{"formula": "K2TlAsCl6", "sg": "R3", "xc": "HSE06", "computed band gap Eg [eV]": 2.96}
{"formula": "CaSiN2 (calcium silicon nitride)", "sg": "Cmce, #64", "xc": "MS-PBEl", "computed band gap Eg [eV]": 2.61, "lab value": "CaSiN2 (Pbca): optical gap 4.5 eV (at an unstated temperature, by diffuse reflectance)"}
{"formula": "BiCdSr2Sb", "sg": "Cmc21, #36", "xc": "mBJ", "computed band gap Eg [eV]": 0.79}
{"formula": "AuPt2Hf", "sg": "I4/mmm, #139", "xc": "HISS+SOC", "computed band gap Eg [eV]": 0.00}
{"formula": "SnHg2GeAs4", "sg": "I-42m, #121", "xc": "TM", "computed band gap Eg [eV]": 0.00}
{"formula": "SnNbZr", "sg": "I4/mmm, #139", "xc": "r2SCAN+SOC", "computed band gap Eg [eV]": 0.00}
{"formula": "Sr3InO", "sg": "Pm-3m", "xc": "HSE12s+SOC", "computed band gap Eg [eV]": 0.00}
{"formula": "Ag3SO4F", "sg": "P-43m, #215", "case": "-1% uniaxial strain along [110]", "xc": "DD-RSH-CAM", "computed band gap Eg [eV]": 4.79}
{"formula": "AlIn2P2As", "sg": "P3m1, #156", "case": "+1% biaxial strain in the (0001) plane, other dimensions held", "xc": "LDA+SOC", "computed band gap Eg [eV]": 0.65}
{"formula": "InAgPtMg", "sg": "F-43m, #216", "xc": "HSE06", "computed band gap Eg [eV]": 0.00}
{"formula": "Al4AsSb3", "sg": "Pmm2", "case": "on the lattice of Ga4AsSb3", "xc": "ωB97X", "computed band gap Eg [eV]": 5.72}
{"formula": "chalcopyrite CuBS2", "case": "+2.25% biaxial strain in the (100) plane", "xc": "HISS", "computed band gap Eg [eV]": 3.41, "lab value": "CuBS2 (I-42d): optical gap 3.61 eV (at an unstated temperature, by diffuse reflectance, on a powder)"}
{"formula": "η-trimanganese dinitride", "case": "-1.5% biaxial strain in the (001) plane", "xc": "r2SCAN+rVV10", "computed band gap Eg [eV]": 0.00}
{"formula": "Fr2Se3", "sg": "Cmc21", "xc": "HSE06", "computed band gap Eg [eV]": 1.70}
{"formula": "Ga3PAsSb", "sg": "C2221, #20", "xc": "HSE06", "computed band gap Eg [eV]": 1.33}
{"formula": "1T-silicon ditelluride", "case": "-1% uniaxial strain along [11-20]", "xc": "LDA", "computed band gap Eg [eV]": 0.00}
{"formula": "Si3Ge7", "sg": "R3m, #160", "case": "-1% biaxial strain in the (0001) plane", "xc": "HSE06", "computed band gap Eg [eV]": 0.86}
{"formula": "CaNb2O6 (calcium metaniobate)", "sg": "C2/m, #12", "xc": "GW (G0W0@r2SCAN)", "computed band gap Eg [eV]": 5.74}
{"formula": "Cu2AgB", "sg": "R3m", "case": "on the lattice of Pd2AgB", "xc": "HISS", "computed band gap Eg [eV]": 0.00}
{"formula": "ScBa2O3Cl", "sg": "P4/nmm, #129", "xc": "GW (G0W0@PBEsol)", "computed band gap Eg [eV]": 4.82}
{"formula": "CdPbSTe", "sg": "Cm, #8", "case": "on the lattice of PbGeSTe", "xc": "LDA", "computed band gap Eg [eV]": 0.00}
{"formula": "GaO (gallium(II) oxide)", "sg": "Imm2, #44", "case": "+1% uniaxial strain along [010], other dimensions held", "xc": "r2SCAN", "computed band gap Eg [eV]": 2.03}
{"formula": "GaAl5N4P2", "sg": "P3m1", "xc": "MS1", "computed band gap Eg [eV]": 0.00}
{"formula": "BeCaBaSb2", "sg": "Cmc21, #36", "case": "+1.6% biaxial strain in the (100) plane", "xc": "HSE06", "computed band gap Eg [eV]": 0.71}
{"formula": "ScVO4 (scandium orthovanadate)", "sg": "P2/c, #13", "case": "at 3 GPa", "xc": "LDA", "computed band gap Eg [eV]": 1.82, "lab value": "ScVO4 (I41/amd) at ambient pressure: optical gap 3.49 eV (77 K, lowest band of the luminescence excitation spectrum)"}
{"formula": "2H-WS2", "sg": "P63/mmc", "xc": "evGW@r2SCAN", "computed band gap Eg [eV]": 1.58, "lab value": "band gap 1.4 eV (bulk, indirect)"}
{"formula": "SnIrTe", "sg": "P21/c, #14", "case": "-3% biaxial strain in the (001) plane", "xc": "HSE06", "computed band gap Eg [eV]": 0.42}
{"formula": "CoGeSi", "sg": "P21/m", "xc": "PBEsol+DMFT", "computed band gap Eg [eV]": 0.00}
{"formula": "B6Sb5P", "sg": "P31m, #157", "case": "+3% shear strain between [11-20] and [0001]", "xc": "PBEsol", "computed band gap Eg [eV]": 0.66}
{"formula": "SnPtYLi", "sg": "F-43m, #216", "xc": "WC", "computed band gap Eg [eV]": 0.71}
{"formula": "Ga3Cd3Te2SeI3", "sg": "P31m, #157", "xc": "rVV10", "computed band gap Eg [eV]": 0.47}
{"formula": "AgLi3Te", "sg": "P63/m, #176", "xc": "HSE06", "computed band gap Eg [eV]": 0.00}